Na2Re3S6 (C2/c): theory against experiment

### Volume
| source | value | notes |
|---|---|---|
| measured | 19.76 Å³/atom | diffraction |
| r²SCAN | 20.19 Å³/atom | calculated |